HISS run on Sc₃Ti₃Ru₂Al₄ (No. 139) finished: density of states within about 0.4 eV of the Fermi level = 0.453 states/eV per atom
SOGGA run on Hf₄Al₂Si₃Ge (No. 8) finished: density of states within about 0.4 eV of the Fermi level = 0.396 states/eV per atom, energy of mixing from Hf2AlSi2 and Hf2AlGe2 in the Immm structure = 3.254 meV/atom
LDA run on SrLaCu4Si4 (Cmmm) finished: density of states within about 0.4 eV of the Fermi level = 0.325 states/eV per atom, shear modulus (Hill average) = 69.24 GPa, Young's modulus (Hill average) = 173.0 GPa, highest zone-centre vibration of the computed cell = 373.2 cm⁻¹, Poisson's ratio (Hill average) = 0.249, longitudinal speed of sound in a polycrystal = 5.845 km/s
PBEsol run on Ca₆Ni₃PdRh₂ (No. 71) finished: density of states within about 0.4 eV of the Fermi level = 0.524 states/eV per atom, shear modulus (Hill average) = 18.91 GPa, Young's modulus (Hill average) = 51.70 GPa, highest zone-centre vibration of the computed cell = 238.1 cm⁻¹, energy of mixing from Ca2NiPd and Ca2NiRh in the Fm-3m structure = 2.843 meV/atom, Poisson's ratio (Hill average) = 0.367
LDA run on monoclinic wolframite-type copper tungstate (No. 13), +1% biaxial strain in the (010) plane (remark: not the ground state) finished: density of states within about 0.4 eV of the Fermi level = 0.307 states/eV per atom, spin polarisation near the Fermi level = -16.88 %, largest spin moment on one atom = 0.490 μB [measured: unstrained CuWO4 (P-1): ordered moment = 0.67 μB (for Cu)]
PBEsol run on HfTaW₄C₄ (No. 10) finished: density of states within about 0.4 eV of the Fermi level = 0.424 states/eV per atom, shear modulus (Hill average) = 161.2 GPa, Young's modulus (Hill average) = 415.3 GPa, highest zone-centre vibration of the computed cell = 690.6 cm⁻¹, energy of mixing from HfW2C2 and TaW2C2 in the R-3m structure = -2.251 meV/atom, Poisson's ratio (Hill average) = 0.288
PBEsol run on Mg₂ScWO₆ (No. 12) finished: density of states within about 0.4 eV of the Fermi level = 0.419 states/eV per atom, shear modulus (Hill average) = 87.43 GPa, Young's modulus (Hill average) = 226.1 GPa, highest zone-centre vibration of the computed cell = 771.1 cm⁻¹, Poisson's ratio (Hill average) = 0.293, longitudinal speed of sound in a polycrystal = 7.265 km/s
r2SCAN+SOC run on ZrTaSi (No. 129) finished: density of states within about 0.4 eV of the Fermi level = 0.393 states/eV per atom
rev-vdW-DF2 run on ZrTi (No. 164), 2 + 2 superlattice finished: density of states within about 0.4 eV of the Fermi level = 1.288 states/eV per atom
LDA run on MgSc₂In₃ (No. 10) finished: density of states within about 0.4 eV of the Fermi level = 0.652 states/eV per atom
BEEF-vdW run on PbSiTe₃ (No. 162) finished: density of states within about 0.4 eV of the Fermi level = 0.610 states/eV per atom
HSE06 run on Zr₆AgIn (No. 200) finished: density of states within about 0.4 eV of the Fermi level = 0.741 states/eV per atom, shear modulus (Hill average) = 57.21 GPa, Young's modulus (Hill average) = 144.1 GPa, elastic constant C11 = 201.4 GPa, elastic constant C12 = 49.31 GPa, elastic constant C44 = 47.22 GPa
MGGAC run on Mn2AsPSe8 (P-1) finished: density of states within about 0.4 eV of the Fermi level = 0.255 states/eV per atom, spin polarisation near the Fermi level = 7.89 %, largest spin moment on one atom = 3.169 μB
LDA run on Pt₄Pd₄MgCd (No. 12) finished: density of states within about 0.4 eV of the Fermi level = 1.047 states/eV per atom
HSE06 run on LiMgSc2Pt2 (P-1) finished: density of states within about 0.4 eV of the Fermi level = 0.506 states/eV per atom, highest zone-centre vibration of the computed cell = 486.5 cm⁻¹, energy of mixing from MgScPt and LiScPt in the Cmcm structure = -0.399 meV/atom
r2SCAN+D3(BJ)-ATM run on 4Hb-tantalum disulfide, +1% biaxial strain in the (0001) plane finished: density of states within about 0.4 eV of the Fermi level = 0.531 states/eV per atom, energy relative to the unstrained cell = 3.014 meV/atom, mean in-plane stress, positive in tension = 2.419 GPa
PBEsol run on HfZr4TaN6 (P3m1) finished: density of states within about 0.4 eV of the Fermi level = 0.286 states/eV per atom, shear modulus (Hill average) = 168.2 GPa, Young's modulus (Hill average) = 420.8 GPa, elastic constant C11 = 532.6 GPa, elastic constant C12 = 153.1 GPa, elastic constant C13 = 150.1 GPa
r2SCAN run on Y₃ZrCo₆Al₂ (No. 160) finished: density of states within about 0.4 eV of the Fermi level = 0.952 states/eV per atom, highest zone-centre vibration of the computed cell = 383.6 cm⁻¹, energy of mixing from Zr2Co3Al and Y2Co3Al in the R-3m structure = 14.06 meV/atom
LDA run on CoPt₃Si₈ (No. 221) finished: density of states within about 0.4 eV of the Fermi level = 0.191 states/eV per atom
TM run on Zr₂Pt₂Se₇Te (No. 156), +1% uniaxial strain along [1-100] finished: density of states within about 0.4 eV of the Fermi level = 0.240 states/eV per atom
rev-vdW-DF2 run on Lu2HfIr3Co3In3 (Imm2) (remark: not the ground state) finished: density of states within about 0.4 eV of the Fermi level = 0.521 states/eV per atom, spin polarisation near the Fermi level = 15.57 %, largest spin moment on one atom = 0.622 μB
HSE06 run on Pb₃SiGe₈ (No. 1) finished: density of states within about 0.4 eV of the Fermi level = 0.049 states/eV per atom, energy of mixing from PbGe2 and SiGe2 in the Imm2 structure = 21.93 meV/atom
vdW-DF-cx run on Ti₂NbTa₃N₆ (No. 146) finished: density of states within about 0.4 eV of the Fermi level = 0.408 states/eV per atom
r2SCAN run on NbV3Pd8 (C2/m) finished: density of states within about 0.4 eV of the Fermi level = 0.763 states/eV per atom, shear modulus (Hill average) = 79.26 GPa, Young's modulus (Hill average) = 211.4 GPa, Poisson's ratio (Hill average) = 0.334, longitudinal speed of sound in a polycrystal = 5.505 km/s, transverse speed of sound in a polycrystal = 2.751 km/s